First-principles data

Within DFT (PBE), a sheet of Re3Te2Se2Br is found to have a computed smallest valence-to-conduction band gap at the same k-point of 1.045 eV.
LiNiAl2 in Fm-3m, #225 was studied in DFT (PBEsol), where its volume per atom equals 12.4 Å^3/atom.
Within HSE06@PBE, a two-dimensional crystal of InS (-0.75% in-plane uniaxial strain perpendicular to the shortest lattice vector) is found to have an ionization potential (IP) of 6.93 eV.
Within DFT (PBE), PbSc2ZrO6 in R32, #155 (at 12 gigapascals) is found to have a computed smallest valence-to-conduction band gap at the same k-point of 2.124 eV.
Within HSE06+D3(BJ), CdZnO2 in P1, #1 (Cm-ordered, unlike-pair fraction 58%) is found to have a computed band gap Eg of 1.54 eV.
SnSSe in C2/m, #12 (+1% [010] uniaxial strain) was studied in PBE+D3(BJ), where its total energy per atom referenced to zero strain equals 0.675 meV per atom and its uniaxial stress (tension positive) equals 0.966 GPa.
Experiment gives CsVOF3 (Pbam) a = 9.004, b = 11.703, c = 3.909 Å (150 K, diffraction, on the paper's own axes). CsVOF3 in Pbam, #55 was studied in PBE+U, where its lattice constant a equals 9.170 Å, its cell length b equals 12.25 Å and its cell parameter along the c axis equals 3.992 Å.
Sc6TeSe5 in P3m1, #156 was studied in PBE+D3(BJ), where its volume per atom equals 22.5 Å^3/atom.
HfTi6C7 in R-3m, #166 (biaxially strained by -4.5% in the (0001) plane) was studied in DFT (PBE), where its lattice strain perpendicular to the (0001) planes equals 2.631 %.
Within DFT (PBEsol), CuPt-ordered In2PAs (biaxially strained by -1% in the (0001) plane) is found to have a min. optical phonon freq. at Γ (imag. as negative) of 45.16 1/cm.
Within DFT (PBE), SrCaHf2O6 in Cmmm is found to have a K0 of 155 GPa.
Within DFT (PBE), nickeline (NiAs) in P63/mmc (started as P63/mmc) is found to have a DOS near EF (about ±0.2 eV) of 0.593 states/eV per atom.
Within PET-OMat-S (machine-learned potential), Ge2Sc2Te5 in Cm, #8 is found to have a volume per atom of 29.5 Å^3/atom.
Sr2TiSnO6 in Fm-3m, #225 (same cell size and shape as Ba2TiSnO6) was studied in DFT (PBE), where its total (electronic + ionic) dielectric constant equals 129.7.
Within DFT (PBE), Fe2CoAu in P4/mmm (-1.5% biaxial strain in the (110) plane) (remark: doubtful) is found to have a cell parameter along the c axis of 5.534 Å and a mean nearest-neighbor separation of 2.467 Å.
W in P63/mmc, #194 was studied in PET-OMat-S (machine-learned potential) (remark: doubtful: the cell is unstable against strain in DFT), where its C11 equals -284.1 GPa, its C12 equals 979.9 GPa, its C13 equals 160.7 GPa, its C33 equals 426.8 GPa and its C44 equals -18.27 GPa.